[TPSS] Si4GeCSn2 [Cm], -0.75% biaxial strain in the (001) plane: cell volume per atom = 21 Å³ per atom
[GGA-PBEsol] Ti3Co3Ge2Si [P-6], +3.6% uniaxial strain along [1-100]: cell volume per atom = 13 Å³ per atom
[GGA-PBE] Ta2Mo3Co3 [Amm2]: cell volume per atom = 15 Å³ per atom
[r²SCAN] tetragonal rutile vanadium dioxide, at 2.5 GPa: cell volume per atom = 10 Å³ per atom [measured: VO2 (P42/mnm) at ambient pressure: volume = 9.77 Å³/atom (diffraction)]
[PET-OMat-S (machine-learned potential)] ZrTiSiGe [Pmm2]: cell volume per atom = 17 Å³ per atom
[CHGNet 0.3.0 (machine-learned potential)] La2WO6 [I-42m], -2% biaxial strain in the (001) plane: cell volume per atom = 17 Å³ per atom [measured: unstrained La2WO6 (Pmn21): volume = 15.04 Å³/atom (298 K, diffraction)]
[GGA-PBE] Ta2NbAsO10 [Amm2], +1.5% biaxial strain in the (001) plane: cell volume per atom = 17 Å³ per atom
[GGA-PBE] B2 ZrRu [Pm-3m]: cell volume per atom = 18 Å³ per atom [measured: volume = 17.16 Å³/atom (diffraction)]